Computed values

With DFT (PBEsol), we obtain for SrCaTi2O6 (Cmcm) a longest Ti bond length in the first coordination shell of 1.964 Å.
When Rb2S (Fm-3m) is measured, the volume is 37.31 Å³/atom (diffraction). With DFT (PBEsol), we obtain for Rb2S (rubidium sulphide) (Pnma) a cell volume per atom of 34.1 A^3/atom.
Calculations on HfZr2TiO8 (P2) (shear strain of +1.5% between the [010] and [001] directions) with GLLB-SC (remark: doubtful) yield a hole effective mass (harmonic mean over directions) of 3.714 m₀.
Calculations on beta-LiPb (Pm-3m) with DFT (PBE) yield a density of states within about 0.2 eV of the Fermi energy of 0.358 states/eV per atom, a ⟨v_F⟩ of 13.53 10⁵ m/s, an arithmetic mean of the Voigt and Reuss shear moduli of 11.79 GPa, a VRH-averaged elastic modulus E of 31.60 GPa, a single-crystal elastic constant C11 of 44.23 GPa and a single-crystal elastic constant C12 of 27.28 GPa.
Calculations on Na2H2OS (Pm) (+0.8% [001] uniaxial strain) with DFT-LDA yield a longest O bond length in the first coordination shell of 0.979 Å and a mean transverse strain ε_trans of -0.280 %.
With DFT-LDA, we obtain for ilmenite-type lithium tantalate a hole effective mass (harmonic mean over directions) of 1.654 m₀.
Calculations on BaCaTi2O6 (P4/mmm) with DFT (r2SCAN) yield a calculated band gap of 2.16 eV.
In experiments on unstrained Cu2ZnSnSe4 (I-4), the density is 5.67 g/cm³. In experiments on unstrained Cu2ZnSnSe4 (tetragonal, I-4), a = 5.688 Å. With DFT (r2SCAN), we obtain for kesterite CZTSe (biaxially strained by -2.25% in the (001) plane) an a-axis lattice constant of 5.571 Å, a length of lattice vector c of 11.70 Å, a density of 5.735 g/cm^3, a mean nearest-neighbor separation of 2.426 Å, a smallest first-neighbour distance of tin of 2.573 Å and a longest Sn bond length in the first coordination shell of 2.573 Å.